Cu1 Ga2 Sc4 Zn1 (R$\bar{3}$m, #166); PET-OMat-S (machine-learned potential); formation enthalpy: -0.5 eV atom⁻¹
Pt8Ge (I4/mmm); PET-OMat-S (machine-learned potential); formation enthalpy: -0.1 eV atom⁻¹
S (P2$_{1}$/c, #14), -2.4% isotropic strain within the (100) plane; HSE03; calculated minimum direct energy gap: 3.091 eV
As2 Cr1 (Pnn2, #34), external pressure of 5 GPa; HSE06; calculated energy band gap: 0.0 eV
Al1 Au1 Ti2 (I4/mmm, #139), in the Hf$_{2}$AuAl lattice; HSE06; near-Fermi-level density of states (DOS, window half-width ≈ 0.2 eV): 0.476 states/eV per atom; spin polarization near the Fermi level: 15.13 %; maximum spin magnetic moment on a single atom: 0.833 μB
Ca1 Cu1 O2 (Pmmn, #59); MS0 (remark: doubtful: the run may have ended in a false, metastable or unconverged electronic or spin state); calculated energy band gap: 0.0 eV [measured: Ca1 Cu1 O2 (P4/mmm): band gap = 1.5 eV]
Ag2 Ni1 W3 (P4/mmm, #123); HSE03; lowest q = 0 optical phonon frequency ν$_{opt}$ (minus sign if imaginary): 60.20 1/cm
Cu1 Si1 Y1 (P4/nmm, #129), external pressure of 3 GPa; LDA (VWN); near-Fermi-level density of states (DOS, window half-width ≈ 0.2 eV): 0.391 states/eV per atom
dimorphite (As$_{4}$S$_{3}$); N12; conduction-band effective mass: 1.17 mₑ
Se1 Te5 Zn6 (C2/m, #12); PBEsol; compression modulus: 65 GPa
Ge3 Pd2 Zr1 (I4/mmm, #139); PET-OMat-S (machine-learned potential); lowest q = 0 optical phonon frequency ν$_{opt}$ (minus sign if imaginary): -73.02 1/cm
Bi1 O1 P1 S2 (P4/nmm, #129); BEEF-vdW; formation enthalpy: -0.4 eV atom⁻¹
C$_{6}$H$_{4}$S$_{4}$ (P2$_{1}$/c, #14), external pressure of 1.5 GPa; r²SCAN+D3(BJ)-ATM; volume: 13 Å3/atom [measured: C6H4S4 (P21/c) at ambient pressure: volume = 13.96 Å³/atom (150 K, diffraction)]
Ag2 As2 Ba1 (I4/mmm, #139), uniaxial strain ∥ [001]: +1.6%; optB88-vdW; near-Fermi-level density of states (DOS, window half-width ≈ 0.2 eV): 0.409 states/eV per atom; E$_{strain}$: 0.815 meV/atom; σ$_{uniaxial}$ (tensile > 0): 0.658 GPa
Al1 Cu1 Pt2 (P2/m, #10), uniaxial strain ∥ [001]: +2%; r2SCAN; volume: 14 Å3/atom
Al4 Co1 Ni1 O8 (F$\bar{4}$3m, #216); r2SCAN (remark: not the ground state); formation enthalpy: -2.6 eV atom⁻¹
Ca3 Si10 Sr3 (C2, #5); r2SCAN; volumetric mass density: 2.994 g/cc; avg. NN distance r$_{NN}$: 2.700 Å; lattice parameter a: 7.893 Å; lattice parameter b: 9.624 Å; c: 9.693 Å; lattice parameter β (conventional cell): 90.06 degrees
Ag1 Ga1 Y1 (C2/m, #12); SevenNet-0 (machine-learned potential); volume: 22 Å3/atom
Pb7 S1 Te6 (R$\bar{3}$m, #166); r2SCAN; hole effective mass m$_{h}$* harmonically averaged over directions: 0.141 mₑ
Ba2 O6 Sb1 Tl1 (P4/mmm, #123); MACE-MPA-0 (machine-learned potential); formation enthalpy: -2.0 eV atom⁻¹
Ag1 Cu4 Pd1 (F$\bar{4}$3m, #216), in the PdCu$_{4}$In lattice; rMS-RPBEl; near-Fermi-level density of states (DOS, window half-width ≈ 0.2 eV): 0.412 states/eV per atom
C$_{16}$H$_{6}$F$_{4}$N$_{2}$O$_{2}$ (P2$_{1}$/c, #14), external pressure of 2 GPa; LDA; calculated energy band gap: 0.9 eV
double perovskite Sr$_{2}$AlNbO$_{6}$, +3% biaxial strain in (001), no Poisson relaxation; LMBJ (remark: doubtful); conduction-band effective mass: 1.37 mₑ
Al4 As4 P1 Sb1 (R3m, #160); MACE-MPA-0 (machine-learned potential); formation enthalpy: -0.3 eV atom⁻¹